[PBEsol] B1 GdN: density of states within about 0.2 eV of the Fermi energy = 0.059 states/eV per atom, near-E_F spin polarization = 72.30 %, largest on-site spin moment = 6.810 μ_B; vs experimental value: GdN (Fm-3m): ordered moment 7 μB (film, 79.4 nm, for Gd, SQUID saturation magnetisation)
[PBEsol] (010) Fe₃CoPdNi surface (Cm), thickness t = 7.2 Å: density of states within about 0.2 eV of the Fermi energy = 0.996 states/eV per atom, near-E_F spin polarization = -68.48 %, largest on-site spin moment = 2.923 μ_B
[PBEsol] (11-20) MoN surface (P6₃/mmc), thickness t = 5.7 Å: density of states within about 0.2 eV of the Fermi energy = 0.570 states/eV per atom
[PBE] C40 VSi₂ (P6₂22): density of states within about 0.2 eV of the Fermi energy = 0.576 states/eV per atom
[LDA] rock-salt TiN (Fm-3m), (001) surface, 6.3 Å film: density of states within about 0.2 eV of the Fermi energy = 0.383 states/eV per atom
[r²SCAN+D3(BJ)] HfZr₂TaS₈ (P2), 2D sheet, N = 2 layers: density of states within about 0.2 eV of the Fermi energy = 0.331 states/eV per atom
[PBE+D3(BJ)] PdTaNbSe₆ (Cm), 2D sheet, layer count 1: density of states within about 0.2 eV of the Fermi energy = 0.181 states/eV per atom
[PBE+D3(BJ)] (001) rock salt CdO surface, thickness t = 16.5 Å: density of states within about 0.2 eV of the Fermi energy = 0.044 states/eV per atom
[LDA] ordered W₀.₅Mo₀.₅GeSi, thin (100)-oriented layer, ca. 8 Å thick, in the ordered crystal's own setting, outermost Ge sites occupied by V: density of states within about 0.2 eV of the Fermi energy = 0.811 states/eV per atom, near-E_F spin polarization = 18.09 %, largest on-site spin moment = 0.882 μ_B
[PBE] (110) VNiSi surface (F-43m), thickness t = 5.8 Å (remark: doubtful): density of states within about 0.2 eV of the Fermi energy = 0.579 states/eV per atom, near-E_F spin polarization = -3.76 %
[r2SCAN] (010) TaNb₂N₃ surface (Cm), thickness t = 5.9 Å: density of states within about 0.2 eV of the Fermi energy = 0.587 states/eV per atom
[SCAN] BaSi (Cmcm): density of states within about 0.2 eV of the Fermi energy = 0.260 states/eV per atom
[PBE+D3(BJ)] (110) MgAgSb surface (F-43m), thickness t = 11.4 Å: density of states within about 0.2 eV of the Fermi energy = 0.176 states/eV per atom
[PBEsol] hcp Gd (remark: doubtful): density of states within about 0.2 eV of the Fermi energy = 1.755 states/eV per atom, near-E_F spin polarization = -29.67 %
[PBEsol] (10-10) AuCuSn₂ surface (P-3m1), thickness t = 14.7 Å (remark: doubtful): density of states within about 0.2 eV of the Fermi energy = 0.392 states/eV per atom
[PBE] (100) Mn₂AlB₂ MAB phase surface, thickness t = 8.7 Å: density of states within about 0.2 eV of the Fermi energy = 0.528 states/eV per atom, near-E_F spin polarization = 26.95 %, largest on-site spin moment = 2.591 μ_B
[optB88-vdW] NbH, thin (001)-oriented layer, around 8 angstroms thick, outermost hydrogen swapped out for bromine: density of states within about 0.2 eV of the Fermi energy = 1.062 states/eV per atom
[LDA] beta-ZrSi (Cmcm), (001) surface, 9.4 Å film: density of states within about 0.2 eV of the Fermi energy = 0.334 states/eV per atom
[SCC-DFTB (tight binding)] (111) face-centered cubic Ag surface, thickness t = 7.2 Å (remark: doubtful: the differences between the cells may be largely numerical noise or rounding): density of states within about 0.2 eV of the Fermi energy = 0.376 states/eV per atom
[PBE] (10-10) W₂MoN₃ surface (P-62m), thickness t = 4.3 Å (remark: doubtful): density of states within about 0.2 eV of the Fermi energy = 0.726 states/eV per atom
[WC] (001) MnS₂ surface (Pa-3), thickness t = 5.4 Å (remark: doubtful): density of states within about 0.2 eV of the Fermi energy = 0.215 states/eV per atom, near-E_F spin polarization = -86.72 %
[LDA] (110) face-centered cubic Li surface, thickness t = 6.1 Å: density of states within about 0.2 eV of the Fermi energy = 0.578 states/eV per atom
[PBE] (001) fcc Ni surface, thickness t = 5.2 Å: density of states within about 0.2 eV of the Fermi energy = 1.587 states/eV per atom, near-E_F spin polarization = -77.42 %, largest on-site spin moment = 0.774 μ_B
[PBEsol] (11-20) Tl₂VCS surface (P-6m2), thickness t = 6.9 Å (remark: doubtful): density of states within about 0.2 eV of the Fermi energy = 0.456 states/eV per atom, near-E_F spin polarization = 56.95 %
[PBE] TaP₄ (C2/c): density of states within about 0.2 eV of the Fermi energy = 0.376 states/eV per atom
[vdW-DF-cx] (100) TiNiSi₂ surface (Pmn2₁), thickness t = 5.7 Å: density of states within about 0.2 eV of the Fermi energy = 0.746 states/eV per atom
[PBE] rock-salt VC (Fm-3m), (001) surface, 16.6 Å film: density of states within about 0.2 eV of the Fermi energy = 0.574 states/eV per atom
[r2SCAN] Pb3Sn (P63/mmc), (0001) surface, 8.5 Å film: density of states within about 0.2 eV of the Fermi energy = 0.888 states/eV per atom
[PBE] TaMoCo2 (Pmmm), (110) surface, 8.6 Å film: density of states within about 0.2 eV of the Fermi energy = 1.231 states/eV per atom
[PBEsol] (111) Fe₃Ge surface (Pm-3m), thickness t = 6.2 Å (remark: doubtful): density of states within about 0.2 eV of the Fermi energy = 0.651 states/eV per atom, near-E_F spin polarization = -41.91 %
[PBEsol] ordered Zr₀.₂Ti₀.₈N (Immm): density of states within about 0.2 eV of the Fermi energy = 0.393 states/eV per atom
[PBEsol] (100) LaIrGe₃ surface (I4mm), thickness t = 4.4 Å (remark: doubtful): density of states within about 0.2 eV of the Fermi energy = 0.645 states/eV per atom